In₄GaAs₄P in R3m by PET-OMAD-S (machine-learned potential) → lowest optical-branch frequency at the BZ center (negative for an imaginary mode) 31.20 cm-1
Mn₂NiZnC in P4/mmm, 120° spiral spin structure by PBEsol → largest local spin magnetic moment μ_spin 1.961 μ_B, mean density of states in a window of roughly ±0.4 eV centred on EF 0.813 states/eV per atom
Hf₄Ir₃Au in Pm by r2SCAN → volume per atom 18.3 Å^3/atom
ScAgS₂O₈ in C2/m by PBEsol → optical transition energy (median) 9.804 eV
4H-SnS₂, 6 GPa by rev-vdW-DF2 → threshold energy for strong absorption (10 per micrometer) 1.981 eV, reflectivity at 589 nm 39.28 %, n at 589 nm 4.222, optical extinction coefficient at a wavelength of 589 nm 0.739, n at 193 nm 1.909, optical extinction coefficient at a wavelength of 193 nm 2.687; vs expt.: SnS2 (P-3m1) at ambient pressure: refractive index 2.16 (at 589 nm, least principal value)
Y₄N₃ in R3̄m, 8 GPa by mTASK → mean density of states in a window of roughly ±0.2 eV centred on EF 0.232 states/eV per atom
CsHgTlCl₆ in P312, uniaxial [112̄0] strain of +2% by PBEsol → theoretical band gap Eg 2.04 eV
Co₂Te in Cmcm by SCAN+rVV10 → mean density of states in a window of roughly ±0.2 eV centred on EF 0.704 states/eV per atom, spin polarization ratio near the Fermi energy -27.30 %, largest local spin magnetic moment μ_spin 1.722 μ_B
Cu2NiSn in P4/mmm, -1.5% uniaxial strain along [110] by HSE06 → theoretical band gap Eg 0.00 eV
V₂CO in P6₃/mmc by MS-PBEl → formation energy -1.14 eV atom⁻¹
Cu₃ScAl₂Se₆ in C2 by LDA → directional harmonic mean hole mass ⟨1/mh*⟩⁻¹ 0.552 m_e
Ni₂Cu₂InSb in P6̄m2 by SOGGA → formation energy -0.08 eV atom⁻¹
Ca₄N₂HBr in R3̄m by LAK (remark: doubtful: it includes the strain energy of another functional's geometry) → formation energy -1.27 eV atom⁻¹
Sr₂Au₃Ag₄ in Fmmm by HSE06 → formation energy -0.32 eV atom⁻¹
MnAl in Pm3̄m, +2.4% (001) biaxial strain by MS1 → theoretical band gap Eg 0.00 eV
MnNiSeS₃ in Cm by TASK → magnetic moment 0.50 μB per atom
CaMn₂P₂ in I4/mmm, -0.5% (001) biaxial strain by MACE-MPA-0 (machine-learned potential) → volume per atom 14.8 Å^3/atom
Sr₂NiWO₆ in I4/m, uniaxial [001] strain of +2% by mBJ → largest local spin magnetic moment μ_spin 1.803 μ_B; vs expt.: Sr2NiWO6 (I4/m): ordered moment 1.9 μB (for Ni, give or take 0.2, at 1.5 K, by neutron diffraction, on a powder)
Zr₅WZn₂ in I4/mmm, -3% (110) biaxial strain by LDA → mean density of states in a window of roughly ±0.2 eV centred on EF 1.123 states/eV per atom
BaGeS₂O₈ in R3̄m by MACE-MPA-0 (machine-learned potential) → Voigt–Reuss–Hill shear modulus 15.90 GPa, polycrystalline Young's modulus (Hill) 43.46 GPa, elastic modulus C11 76.05 GPa, elastic modulus C12 31.29 GPa, elastic modulus C13 39.14 GPa, elastic modulus C33 139.7 GPa
Tl₂AgRhCl₆ in Fm3̄m by PBEsol → volume per atom 23.7 Å^3/atom
Ru2NiAl3 in P4/mmm by MS-B86bl → volume per atom 12.9 Å^3/atom
CaNi₄O₈ in R3̄m by LDA → mean density of states in a window of roughly ±0.4 eV centred on EF 0.604 states/eV per atom, spin polarization ratio near the Fermi energy 27.30 %, largest local spin magnetic moment μ_spin 1.228 μ_B
X2-Y2SiO5 in C2/c, +2% biaxial strain in the (001) plane by r2SCAN → lattice parameter a 14.73 Å, b 6.876 Å, unit-cell edge length c 10.36 Å, calculated density 4.305 g/cm^3, average nearest-neighbor distance ⟨dNN⟩ 1.854 Å, shortest bond length from Y to its first coordination sphere 2.214 Å; vs expt.: Y2SiO5 (C2/c): a = 14.406, b = 6.728, c = 10.421 Å (diffraction, on the paper's own axes); unstrained Y2SiO5 (C2/c): density 4.54 g/cm³
In2B2PAs3 in Cm, -1.5% biaxial strain in the (010) plane by HSE06 → theoretical minimum direct energy gap 0.438 eV
SrMnZnP in P4/nmm by r2SCAN → mean density of states in a window of roughly ±0.2 eV centred on EF 0.523 states/eV per atom, spin polarization ratio near the Fermi energy -19.06 %, largest local spin magnetic moment μ_spin 1.822 μ_B
CH₄N₂Se in P4/nmm, 2 GPa by GW (G0W0@r2SCAN) → theoretical minimum direct energy gap 6.361 eV
AuAg₂Sn₃ in P6₃/mmc by WC (remark: doubtful: it includes the strain energy of another functional's geometry) → formation energy -0.10 eV atom⁻¹
C₆H₄N₂Se in P2₁/c by rVV10 (remark: without LO-TO splitting) → ω_max(Γ) 3120 cm-1
HgZnSSe in P6₃mc by MACE-MPA-0 (machine-learned potential) → volume per atom 25.3 Å^3/atom
Co₂Ga₂Sn in P3̄m1 by LDA → formation energy -0.25 eV atom⁻¹
Al₄SeS₃ in Cm by r2SCAN+D3(BJ) (remark: doubtful: it includes the strain energy of another functional's geometry) → formation energy -0.99 eV atom⁻¹